crystal & space group & system & functional & remark & result & measured \\
\hline
tetragonal HfFeNiSi₂ & I4̄m2 & -2.4% axial strain in the [001] direction & AM05 & - & D(E) averaged from about 0.2 eV below to about 0.2 eV above E_F 0.615 states/eV per atom; ΔE vs. the undeformed cell 6.010 meV atom⁻¹; uniaxial stress σ (positive in tension) -5.859 GPa & - \\
trigonal ScPd₂AgGa₂ & P3̄m1 & - & HSE06 & doubtful: it includes the strain energy of another functional's geometry & E_f -0.71 eV atom⁻¹ & - \\
trigonal TiPt₂S₂Se₄ & P3m1 & - & mBEEF & - & D(E) averaged from about 0.2 eV below to about 0.2 eV above E_F 0.201 states/eV per atom & - \\
rhombohedral La₂CoNiO₆ & R3̄ & - & optB88-vdW & - & net magnetization 0.22 Bohr magnetons per atom & - \\
trigonal PdTe₂ & P3̄m1 & +1% axial strain in the [112̄0] direction & SevenNet-l3i5 (machine-learned potential) & - & average volume per atom 25.3 Å^3/atom & unstrained PdTe2 (P-3m1): volume 23.90 Å³/atom (113 K, diffraction) \\
ZnF2 & R-3m & - & TM & - & calculated minimum vertical band gap 3.884 eV & ZnF2 (P42/mnm): band gap 7.0 eV \\
orthorhombic BaPd₂Zn₂ & Fmmm & - & MACE-MPA-0 (machine-learned potential) & - & highest zone-center phonon frequency of the computed cell 154.9 1/cm & - \\
tetragonal Al₃PAs₂ & I4̄m2 & +2% (001) biaxial strain & TPSS & - & calculated E_g 1.37 eV & - \\